Simulation summary

Formula  Space group  Case  Theory  Remark  Result  experiment
Ta₂HfN₃  P6̄  -  SCAN  doubtful: it includes the strain energy of another functional's geometry  energy of formation -1.51 eV/atom  -
LiAg₃O₂  Ibam  (001) in-plane biaxial strain of +2%  GGA-PBE  -  lattice constant a 6.186 Å; lattice constant b 10.21 Å; lattice constant c 5.663 Å; density 6.736 g/cm³; mean distance to the nearest neighbour 2.116 Å; shortest distance from O to its first shell of neighbours 2.074 Å  LiAg3O2 (Ibam): a = 5.974, b = 9.945, c = 5.694 Å (diffraction, on the paper's own axes); unstrained LiAg3O2 (Ibam): density = 7.04 g/cm³